Computed values

r2SCAN+D3(BJ) run on sulfurous anhydride [No. 41] (remark: without LO-TO splitting) finished: highest-frequency Γ mode without LO–TO splitting = 1321 cm-1 [measured: highest zone-centre phonon 1322 cm⁻¹ (infrared absorption)]
r²SCAN run on Ta2Co [No. 140], (110) in-plane biaxial strain of +1% finished: lowest zone-center optical phonon frequency (negative if imaginary) = 90.47 cm-1
HSE run on InAlN2 [P3m1], +0.5% biaxial strain in the (11-20) plane finished: calculated minimum direct band gap = 2.025 eV [measured: Al0.5In0.5N (alloy, wurtzite, P63mc): optical gap 2.56 eV (film, sputtered on sapphire, degenerate n-type 10^20-10^21 cm-3, Burstein-Moss shifted)]
r2SCAN+D3(BJ) run on N [P63/mmc], at 1 GPa (remark: without LO-TO splitting) finished: highest-frequency Γ mode without LO–TO splitting = 2420 cm-1 [measured: N2 (Pa-3) at ambient pressure: highest zone-centre phonon 2328 cm⁻¹ (Raman)]
r2SCAN+D3(BJ)-ATM run on MgHg2ZnTe4 [No. 160] finished: harmonic mean of the directional hole effective masses = 0.131 m_e
r²SCAN run on Al2BAs3 [No. 119], (001) in-plane biaxial strain of -0.75% finished: V/N = 19.5 Å^3/atom
DFT-LDA run on Na2AgScCl6 [R-3] finished: conduction-band effective mass = 1.35 m_e
DFT-LDA run on InGeSb2 [No. 166], lattice fixed to that of InSnSb2 finished: electronic density of states near the Fermi level (within about 0.2 eV) = 0.630 states/eV per atom, ⟨v_F⟩ = 9.011 10⁵ m/s
GGA-PBEsol run on VPtSi [Pnma] (remark: not the ground state) finished: magnetic moment per atom = 0.29 μ_B/atom
GGA-PBEsol run on VGeSb [No. 107], lattice fixed to that of VGeAs finished: calculated VBM–CBM gap = 0.00 eV
HSE run on Ag3VTe4 [No. 215] (remark: without LO-TO splitting) finished: highest-frequency Γ mode without LO–TO splitting = 269 cm-1
LAK run on BeCu2 [No. 139] finished: V/N = 10.6 Å^3/atom
GGA-PBEsol run on YV2Al4 [No. 139], lattice fixed to that of YNb2Al4 finished: ρ_ph(300 K) in the ab plane = 40.54 μΩ·cm, c-axis electron-phonon resistivity at 300 K = 43.20 μΩ·cm, electron-phonon coupling strength λ = 0.345, electronic mean free path ℓ at 300 K = 4.925 nm
r²SCAN run on LiGaSe2 [I-42d] finished: harmonic mean of the directional hole effective masses = 0.489 m_e, frequency of the highest optical mode at Γ in the computed cell = 339.8 cm-1
GGA-PBEsol run on La2YSn [No. 123] finished: formation enthalpy = -0.50 eV atom⁻¹
r²SCAN run on MoPt2-type VPt2 [Immm], -1.5% biaxial strain in the (010) plane finished: V/N = 14.2 Å^3/atom [measured: unstrained VPt2 (Immm): volume 14.39 Å³/atom (diffraction)]
r²SCAN run on Sc2TeSe [No. 187], uniaxially strained by +1.5% along [0001] finished: electronic density of states near the Fermi level (within about 0.2 eV) = 0.667 states/eV per atom, ⟨v_F⟩ = 3.055 10⁵ m/s, directionally averaged bare plasma frequency = 2.831 eV, free-carrier plasma energy in the ab plane = 2.709 eV, free-carrier plasma energy in the c direction = 3.060 eV, bulk resistivity × MFP, directional mean = 22.38 10⁻¹⁶ Ω m²
HSE run on Ta2AuZn [No. 123] finished: formation enthalpy = -0.02 eV atom⁻¹
r2SCAN+SOC run on Hf2TiRh9 [No. 164] finished: formation enthalpy = -0.74 eV atom⁻¹
r2SCAN+SOC run on BaSrMg4Au2Ag2 [No. 38] finished: formation enthalpy = -0.44 eV atom⁻¹
M06-SX run on Zr3Ir2AgAl3 [No. 189] finished: calculated VBM–CBM gap = 0.00 eV
GGA-PBEsol run on SnBi3 [No. 166] finished: formation enthalpy = 0.02 eV atom⁻¹
r²SCAN run on CdMg3STe3 [No. 160] finished: crystallographic density D_x = 4.007 g/cc, mean distance to the closest neighbouring atom = 2.624 angstrom, cell parameter a = 8.904 angstrom, cell parameter along the c axis = 10.87 angstrom, mean Mg-site bond distance (CN = 4) = 2.713 angstrom
r²SCAN run on ZnAl3 [Cmmm] finished: electronic density of states near the Fermi level (within about 0.2 eV) = 0.307 states/eV per atom, ⟨v_F⟩ = 12.65 10⁵ m/s, directionally averaged bare plasma frequency = 10.58 eV, bulk resistivity × MFP, directional mean = 6.400 10⁻¹⁶ Ω m²